First-principles data

DFT-r2SCAN gives Nb2PdS4Se2 (C2/m, no. 12) (+1% uniaxial strain along [010]) a D(E) averaged from about 0.2 eV below to about 0.2 eV above EF of 0.168 states/eV per atom. DFT-PBEsol predicts that Al6Co4NbTa (I4/mmm, no. 139) has a D(E) averaged from about 0.4 eV below to about 0.4 eV above EF of 0.523 states/eV per atom, a Hill shear modulus of 104.3 GPa, a VRH-averaged elastic modulus E of 262.0 GPa, a max. Γ phonon freq. (computed cell) of 394.4 cm^-1, a formation energy referenced to the P4/mmm phases of NbCo2Al3 and TaCo2Al3 of 1.405 meV/atom and a ν_VRH of 0.256. DFT-HSE06 gives SrZrN2 (R-3m) (+1.2% biaxial strain in the (0001) plane) a (0001) out-of-plane strain of -0.475 %. DFT-HSE06 predicts that Cu2Mo (P6/mmm, no. 191) has a Debye temperature from elastic constants of 421.5 K. DFT-PBEsol predicts that Al2GaInN4 (R-3m, no. 166) (at 5 GPa) (remark: without LO-TO splitting) has a top zone-centre optical mode of 737 cm^-1. DFT-HSE06 gives ZnCdMg (Imma, no. 74) a volume of 19.6 A^3/atom. MS0 gives BiLuSr2O6 (C2/m, no. 12) an E_f of -2.59 eV per atom. PBE0 gives CdAsO2Cl (P21/m, no. 11) a theoretical smallest direct gap of 4.670 eV. DFT-r2SCAN gives Ag2MgSiS4 (I-42m, no. 121) (at 1 GPa) (remark: without LO-TO splitting) a top zone-centre optical mode of 512 cm^-1. PET-OMat-S (machine-learned potential) gives Cd2HgZnSe4 (Cm) (+0.8% biaxial strain in the (001) plane) a volume of 28.7 A^3/atom. DFT-PBEsol gives Ga5P4Bi (R3m, no. 160) a lowest zone-center optical phonon frequency (negative if imaginary) of 26.81 cm^-1. SevenNet-l3i5+D3(BJ) (machine-learned potential) predicts that Cd6SeS3Te2 (C2) has a Hill shear modulus of 12.27 GPa, a VRH-averaged elastic modulus E of 34.08 GPa, a max. Γ phonon freq. (computed cell) of 265.7 cm^-1, a formation energy referenced to the I-4m2 phases of Cd3Se2Te and Cd3S2Te of 0.308 meV/atom, a ν_VRH of 0.389 and a vL (polycrystal) of 3.556 km/s. DFT-HSE06 predicts that SnAg4Au (C2/m, no. 12) has a lowest zone-center optical phonon frequency (negative if imaginary) of 54.42 cm^-1. DFT-r2SCAN gives RbLuO2 (P63/mmc) an a-axis length of 3.409 Å, a cell parameter along the c axis of 12.97 Å, a mass density of 7.438 g/cm3 and a mean NN distance of 2.425 Å. In experiments on RbLuO2 (R-3m), the density is 7.6 g/cm³. r2SCAN+D3(BJ) gives pyrite-type GeN2 (Pa-3, no. 205) (+1.5% biaxial strain in the (001) plane) (remark: without LO-TO splitting) a top zone-centre optical mode of 973 cm^-1. MACE-MPA-0 (machine-learned potential) predicts that ordered LiSe0.75S0.25 (P3m1, no. 156) has a stiffness matrix element C44 of 5.69 GPa, a ν_VRH of 0.357, a vL (polycrystal) of 3.400 km/s, a polycrystalline transverse sound velocity of 1.604 km/s and a Debye temperature from elastic constants of 201.2 K. DFT-PBEsol predicts that CdBe5Te6 (P31m, no. 157) has a theoretical bandgap energy of 1.93 eV. r2SCAN+D3(BJ) predicts that NaHClBr (Cm, no. 8) (+1.5% biaxial strain in the (100) plane) has a lowest zone-center optical phonon frequency (negative if imaginary) of 77.22 cm^-1, an average high-frequency dielectric constant of 2.682 and a static refractive index n(0) averaged over directions of 1.638. DFT-PBEsol gives GaAu2Pd (Fmmm, no. 69) a D(E) averaged from about 0.4 eV below to about 0.4 eV above EF of 0.327 states/eV per atom, a Hill shear modulus of 28.88 GPa, a VRH-averaged elastic modulus E of 81.69 GPa, a ν_VRH of 0.414, a vL (polycrystal) of 3.640 km/s and a polycrystalline transverse sound velocity of 1.392 km/s. DFT (LDA) gives Mg2GeSiAs4 (I-4, no. 82) a volume of 23.4 A^3/atom. SevenNet-l3i5 (machine-learned potential) predicts that BaZrO3 (I4/mcm) has a volume of 15.4 A^3/atom. Experimentally, BaZrO3 (Pm-3m) has a volume of 14.73 Å³/atom (diffraction). DFT-HSE06 predicts that PbBi2ZrO6 (R3) has a theoretical smallest direct gap of 3.576 eV. DFT-PBEsol predicts that Si5C (P3m1, no. 156) has a lowest zone-center optical phonon frequency (negative if imaginary) of 95.54 cm^-1. DFT-HSE06 predicts that ZrSc2Te4 (Cmmm, no. 65) has a volume of 27.7 A^3/atom. DFT-r2SCAN predicts that SnC (P42/mnm) (remark: without LO-TO splitting) has a top zone-centre optical mode of 694 cm^-1. r2SCANh gives Al2ZnSiN4 (Pm, no. 6) a theoretical smallest direct gap of 3.821 eV. DFT-PBEsol predicts that RbIBr2 (P63/mmc, no. 194) has a theoretical smallest direct gap of 1.947 eV. DFT-HSE06 gives B2Al2N3As (Pmm2, no. 25) a theoretical bandgap energy of 0.00 eV. DFT-r2SCAN predicts that Cu2RhTa (I-4m2, no. 119) has an E_f of -0.20 eV per atom. LAK predicts that Ti2N (P-31m, no. 162) has a volume of 12.6 A^3/atom. In the lab, Ti2N (I41/amd) shows a volume of 12.58 Å³/atom (diffraction). PET-MAD-S 1.6 (machine-learned potential) predicts that ordered Hf2Ge0.5Si0.5 (I422, no. 97) has a bulk modulus B of 120 GPa. MEAM (force field) gives hcp Ir an energy relative to the face-centred cubic (fcc) structure of 39.87 meV/atom.